DFT results

We ran LDA+U on MnO [Cmc2_1] (-3% biaxial strain in the (001) plane) and found that its largest spin moment on one atom is 4.429 μB, its energy relative to the unstrained cell is 9.850 meV/atom and its mean in-plane stress, positive in tension is -4.077 GPa. Measurements on unstrained MnO (Fm-3m) find an ordered moment of 5 μB (for Mn, neutron diffraction). We ran DD-RSH-CAM on ScNbO4 [C2/m] and found that its computed smallest direct gap is 6.854 eV. In the lab, ScNbO4 (P2/c) shows an optical gap of 4.8 eV (from a fit with excitons, not a Tauc plot, at room temperature, by diffuse reflectance, on a powder). We ran rSCAN on L12 TiRh3 (-1.5% uniaxial strain along [001]) and found that its volume is 14 Å³/atom. Measurements on unstrained TiRh3 (Pm-3m) find a volume of 13.96 Å³/atom (diffraction). We ran PBEsol on ZnCd3SSeTe2 [Cm] and found that its hole mass (harmonic mean over directions) is 0.158 m_e, its shear modulus (Hill average) is 17.17 GPa, its Young's modulus (Hill average) is 46.26 GPa, its highest zone-centre vibration of the computed cell is 272.9 cm⁻¹, its energy of mixing from Cd4SSeTe2 and Zn4SSeTe2 in the I-42m structure is 2.983 meV/atom and its Poisson's ratio (Hill average) is 0.347. When Cu2HgGeS2Te2 [C2] (-1% biaxial strain in the (010) plane) is calculated with PBEsol, the energy relative to the unstrained cell is 0.992 meV/atom and the mean in-plane stress, positive in tension is -0.694 GPa. When Be2Mg2Se3Te [R3m] is calculated with DD-RSH-CAM, the computed band gap is 2.7 eV. When MgCd2ZnS3O [Pm] is calculated with r2SCAN, the electron effective mass is 0.20 m_e. We ran PBEsol on Ru2Al3 [I4/mmm] (-1% uniaxial strain along [100]) and found that its volume is 13 Å³/atom. We ran r2SCAN on BaAgZn2Ga [Imm2] and found that its formation energy is -0.3 eV/atom. We ran HSE06 on Ba3Se2Te [P-3m1] and found that its computed band gap is 2.5 eV. When MgCd2WN4 [I-42m] is calculated with PBEsol on HSE06 bands+SOC, the electron mobility at 300 K (mean over directions) is 94.49 cm²/(V s), the electron mobility at 300 K (in the basal plane) is 88.81 cm²/(V s) and the electron mobility at 300 K (along c) is 105.9 cm²/(V s). We ran PBEsol on BaCaCuGe [R3m] and found that its lowest optical phonon at the zone centre (negative if imaginary) is 72.17 cm⁻¹, its resistivity from phonons at 300 K (in the basal plane) is 74.59 μΩ cm, its resistivity from phonons at 300 K (along c) is 193.3 μΩ cm, its electron-phonon coupling constant λ is 0.553 and its electrons' mean free path at 300 K is 2.806 nm. When Zr2Cu2GeSiP2 [P-4m2] is calculated with LDA (remark: doubtful: it includes the strain energy of another functional's geometry), the formation energy is -0.8 eV/atom. We ran SCAN+rVV10 on CdSbCl [P21/m] (remark: doubtful: this method may have relaxed the cell to another structure than the given one) and found that its hole mass (harmonic mean over directions) is 0.501 m_e. When Rb4KH5 [R-3m] is calculated with PBEsol, the shear modulus (Hill average) is 9.36 GPa, the Young's modulus (Hill average) is 22.57 GPa, the elastic constant C11 is 24.53 GPa, the elastic constant C12 is 6.30 GPa and the elastic constant C13 is 7.40 GPa. When MgHg6Te7 [R3m] (+0.8% uniaxial strain along [0001]) is calculated with HISS, the computed smallest direct gap is 0.475 eV, the energy relative to the unstrained cell is 0.408 meV/atom and the uniaxial stress, positive in tension is 0.478 GPa. We ran PBEsol+D3 on Hg3ZnS2Te2 [Pmm2] (-2.4% biaxial strain in the (001) plane) and found that its computed band gap is 0.0 eV. We ran PBEsol on CdB [R-3m] (remark: without LO-TO splitting) and found that its highest zone-center phonon is 578 cm-1. We ran vdW-DF3-opt1 on AlPSiS [P3m1] (remark: without LO-TO splitting) and found that its highest zone-center phonon is 518 cm-1. When RuPSe [P2_1/c] (at 9 GPa) is calculated with r2SCAN, the longest distance from Se to its first shell of neighbours is 2.409 Å and the change in volume is -4.787 %. We ran r2SCAN on Sr4Mn4Sn3Ge [I4mm] (remark: not the ground state) and found that its formation energy is -0.5 eV/atom. We ran PBEsol on CaCoMnGe2 [I-4m2] (+1.5% biaxial strain in the (001) plane, other dimensions held) and found that its density of states within about 0.2 eV of the Fermi level is 0.533 states/eV per atom, its spin polarisation near the Fermi level is -21.17 %, its largest spin moment on one atom is 2.453 μB, its energy relative to the unstrained cell is 4.702 meV/atom and its mean in-plane stress, positive in tension is 2.959 GPa. We ran r2SCAN on CuAl2-type Ta2Ni [I4/mcm] and found that its resistivity at 300 K is 41 μΩ cm. When HfSnO4 [I-4m2] is calculated with RPA@r2SCAN, the formation energy is -2.8 eV/atom. We ran BEEF-vdW on NbAl3 [P4/mmm] and found that its volume is 17 Å³/atom. We ran LDA on Sb2S2Te [C2/m] (remark: doubtful: it includes the strain energy of another functional's geometry) and found that its formation energy is -0.2 eV/atom. We ran r2SCAN on MnGa4 [Im-3m] (+2% biaxial strain in the (001) plane) and found that its density of states within about 0.4 eV of the Fermi level is 0.256 states/eV per atom, its highest zone-centre vibration of the computed cell is 324.6 cm⁻¹, its largest spin moment on one atom is 2.121 μB, its energy relative to the unstrained cell is 7.363 meV/atom and its mean in-plane stress, positive in tension is 3.305 GPa. When unstrained MnGa4 (cubic PtHg4 type, Im-3m) is measured, the ordered moment is 0.8 μB (for Mn, 1.5 K, neutron powder diffraction). When Heusler HfPd2Sn [Fm-3m] is calculated with HSE06, the volume is 18 Å³/atom. We ran r2SCAN on KBaSb [P63/mmc] and found that its computed smallest direct gap is 0.430 eV. When Mg2CdZnTe4 [P-4m2] (at 3 GPa) is calculated with r2SCAN, the change in volume is -6.207 %. We ran PBEsol+DMFT on Ta2NiIrPt2Zn2 [C222] and found that its largest lasting moment of a d shell in the paramagnet is 0.248 μB, its largest instantaneous moment of a d shell is 1.014 μB and its mass enhancement of the quasiparticles is 1.270. When ZnRhF6 [R-3] (+2.4% biaxial strain in the (0001) plane) is calculated with PBEsol (remark: without LO-TO splitting), the highest zone-center phonon is 599 cm-1.